When Zr6PtSe2 [P-62m] is calculated with optPBE-vdW, the volume is 20.5 Å³/atom.
We ran r2SCAN meta-GGA on TaNbNiAl5 [Pmm2] and found that its volume is 15.2 Å³/atom.
We ran DFT (PBEsol) on Ta4V3CrFe4 [P2/m] and found that its volume is 13.3 Å³/atom.
We ran BEEF-vdW on KNa5As2 [Immm] and found that its volume is 31.9 Å³/atom.
Experiment gives Cu2CdSiS4 (Pmn21) a volume of 19.24 Å³/atom (diffraction). When Cu2CdSiS4 [Ama2] is calculated with DFT (PBEsol), the volume is 19.3 Å³/atom.
When Pt2CoPdNi4Si4 [Amm2] ((001) plane strained biaxially by -0.5%) is calculated with SOGGA11, the volume is 12.8 Å³/atom.
We ran r2SCAN meta-GGA on K2PdMg2Cl8 [C2/m] and found that its volume is 24.9 Å³/atom.
When chalcopyrite ZnSiP2 [I-42d] is calculated with N12, the volume is 18.4 Å³/atom.
We ran rVV10 on SnMoSe4 [C2/m] and found that its volume is 24.6 Å³/atom.
When NbCo2Ir [Fm-3m] is calculated with PET-OMat-S (machine-learned potential), the volume is 13.5 Å³/atom.
When NbMo [Cmmm] is calculated with DFT (PBEsol), the volume is 16.2 Å³/atom.
When C4Br4S3 [P-1] (-0.75% biaxial strain in the (010) plane) is calculated with HSE06+D3, the volume is 24.8 Å³/atom.
When SiC (P63mc) is measured, the volume is 10.36 Å³/atom (6-layer polytype, diffraction). We ran GFN1-xTB (tight binding) on 6H-SiC [P63mc] (started as P63mc (form 1)) and found that its volume is 11.3 Å³/atom.
We ran vdW-DF-cx on ordered HgS0.25Te0.75 [P3m1] and found that its volume is 31.8 Å³/atom.
We ran HSE06 hybrid DFT on Ba2AgSbO6 [I4/m] (+2.4% [001] uniaxial strain) and found that its volume is 14.7 Å³/atom.
When NaRuO3 [P21/m] is calculated with SevenNet-0 (machine-learned potential), the volume is 12.6 Å³/atom.